With r2SCAN with spin–orbit coupling, we obtain for CH3O4PZn [No. 148] a r2SCAN gap with the coupling of 5.50 eV. With r2SCAN with spin–orbit coupling, we obtain for AgTa2F11 [Ibam] a r2SCAN gap with the coupling of 2.98 eV. Calculations on C9H20N2O4 [No. 36] with r2SCAN with spin–orbit coupling yield a r2SCAN gap with the coupling of 4.16 eV. With r2SCAN with spin–orbit coupling, we obtain for AuK2I [No. 11] a r2SCAN gap with the coupling of 1.42 eV. With r2SCAN with spin–orbit coupling, we obtain for Cs4Be3O5 [C2/c] a r2SCAN gap with the coupling of 3.96 eV. With r2SCAN with spin–orbit coupling, we obtain for MgLa2N2I2 [No. 139] a r2SCAN gap with the coupling of 0.79 eV. Calculations on tetragonal WPbO4 with r2SCAN with spin–orbit coupling yield a r2SCAN gap with the coupling of 3.41 eV. When it is measured, the optical gap is 4.3 eV (exciton peak from polarized reflectivity). With r2SCAN with spin–orbit coupling, we obtain for RbInPO5H [No. 96] a r2SCAN gap with the coupling of 4.28 eV. With r2SCAN with spin–orbit coupling, we obtain for PbNa3Cs3Br8 [No. 166] a r2SCAN gap with the coupling of 3.45 eV. With r2SCAN with spin–orbit coupling, we obtain for Pt2Tl2O7 [No. 227] a r2SCAN gap with the coupling of 0.85 eV. Calculations on Ca4Nb2O9 [P21/c] with r2SCAN with spin–orbit coupling yield a r2SCAN gap with the coupling of 3.89 eV. Calculations on double perovskite TaInSr2O6 with r2SCAN with spin–orbit coupling yield a r2SCAN gap with the coupling of 4.76 eV. Experiment gives it a band gap of 3.84 eV (powder, diffuse reflectance).